First-principles data

| crystal | space group | case | functional | remark | result | experiment |
|---|---|---|---|---|---|---|
| Sr2HfSnO6 | P4/m | +1% biaxial strain in the (001) plane | LDA | - | strain energy per atom 2.549 meV per atom; mean biaxial stress (tension positive) 3.101 GPa | - |
| cubic lanthanum aluminate | - | uniaxial strain ∥ [111]: +1.6%, transverse dimensions constant | GW (G₀W₀@PBE) | - | calculated bandgap 4.67 eV | unstrained LaAlO3 (R-3c): band gap 5.6 eV (single crystal, optical measurement) |
| B2PN | - | sheet | AM05 | - | minimum optical phonon frequency ω_min at the Γ point (imaginary modes negative) 85.03 cm-1 | - |
| Co2OS | #187 | at a pressure of 10 GPa | CHGNet 0.3.0 (machine-learned potential) | - | atomic volume 10.6 Å³/atom | - |
| K2PtC2 | #164 | ε_[11-20] = +3%, uniaxial | PBE | - | atomic volume 25.0 Å³/atom | - |
| SnGeSi6 | #111 | at a pressure of 2 GPa | GFN1-xTB (tight binding) | without LO-TO splitting | maximum zone-center phonon frequency (no LO-TO splitting) 464 cm-1 | - |
| MoSeTe | #38 | - | SevenNet-0 (machine-learned potential) | doubtful: it includes the strain energy of another functional's geometry | ΔE relative to the Pm configuration 10.68 meV per atom | - |
| SbB7N8 | #8 | - | PBE+D3(BJ) | - | formation energy per atom -0.91 eV per atom | - |
| alpha-Sn | Fd-3m | -0.5% biaxial strain in the (111) plane | LDA | - | DOS near EF (about ±0.2 eV) 0.062 states/eV per atom; strain energy per atom 0.435 meV per atom; mean biaxial stress (tension positive) -0.427 GPa | - |
| Sn2S3Se | - | nanosheet, uniaxial strain of +6% parallel to the shortest primitive vector | HSE06 | - | calculated direct band gap 1.837 eV | - |
| InAuTe | P63/mmc | - | PBEsol | without LO-TO splitting | maximum zone-center phonon frequency (no LO-TO splitting) 139 cm-1 | - |
| lanthanum copper oxysulfide | #129 | biaxial ε∥ = +1%, (001) plane | WC | - | calculated bandgap 1.52 eV | unstrained LaCuOS (P4/nmm): band gap 3.1 eV (298 K) |
| C15 Laves phase TaV2 | - | - | MACE-MPA-0 (machine-learned potential) | - | formation energy per atom -0.13 eV per atom | - |
| Nd2FeO4 | I4/mmm | - | PBEsol | - | net magnetization 1.23 Bohr magnetons per atom | - |
| FeCoNi2 | #25 | ε_[001] = +1%, uniaxial | r2SCAN | - | DOS near EF (about ±0.2 eV) 0.905 states/eV per atom; mean magnitude of the group velocity on the Fermi surface 2.943 10⁵ m/s; spin polarisation near the Fermi level -67.88 %; maximum local spin moment 2.971 μ_B | - |
| LuBr2 | #225 | - | PBE | - | atomic volume 27.4 Å³/atom | - |
| CoNiGe2 | #31 | biaxial ε∥ = +1%, (001) plane | PBE | - | DOS near EF (about ±0.2 eV) 0.416 states/eV per atom; strain energy per atom 1.796 meV per atom; mean biaxial stress (tension positive) 2.265 GPa | - |
| GaS | - | sheet, +0.8% uniaxial strain in its plane, at right angles to a shortest lattice vector | HSE06@PBE | - | calculated bandgap 3.21 eV | - |
| Li2MgGa | P63/mmc | - | PET-MAD-S 1.6 (machine-learned potential) | - | formation energy per atom -0.19 eV per atom | - |
| Co2PdFe | #11 | - | PBEsol | - | net magnetization 1.56 Bohr magnetons per atom | - |
| GaAl3N4 | P3m1 | - | LDA | - | harmonic mean of the directional hole effective masses 0.712 mₑ | - |
| orthorhombic GeS | Pnma | - | LDA | - | total energy with respect to the NaCl-type structure -14.61 meV per atom | - |
| Ba3GeSe4 | #123 | - | PET-OMAD-S (machine-learned potential) | - | atomic volume 32.4 Å³/atom | - |
| IrCoAl2 | P4/mmm | - | PBEsol | without LO-TO splitting | maximum zone-center phonon frequency (no LO-TO splitting) 450 cm-1 | - |
| A15 Mo3Pt | - | biaxial ε∥ = +2%, (111) plane | PBE | - | strain energy per atom 8.296 meV per atom; mean biaxial stress (tension positive) 4.415 GPa | - |
| CrFe2Ni | #99 | - | r2SCAN | - | net magnetization 1.36 Bohr magnetons per atom | - |
| YGa2N3 | #8 | at a pressure of 5 GPa | PET-OMAD-S (machine-learned potential) | - | atomic volume 12.9 Å³/atom | - |
| Ga4Sb3Bi | P-4m2 | - | PBE+D3(BJ) | doubtful: it includes the strain energy of another functional's geometry | formation energy per atom -0.05 eV per atom | - |
| Ti2Fe4GeC | R-3m | on the lattice of Ti2Fe4SnC | PBEsol | - | average nearest-neighbor distance 2.301 Å; avg. NN distance at the Ge site (14 neighbors) 2.678 Å | - |
| WSiC2 | R3m | - | RPBE | - | formation energy per atom 0.26 eV per atom | - |
| LiBiPb2O6 | R3 | - | MACE-MPA-0 (machine-learned potential) | - | minimum optical phonon frequency ω_min at the Γ point (imaginary modes negative) 93.15 cm-1 | - |
| RbFe2Bi2 | #139 | (100)-layered antiferromagnetic order | PW91 | - | DOS near EF (about ±0.4 eV) 0.807 states/eV per atom; maximum local spin moment 2.610 μ_B | - |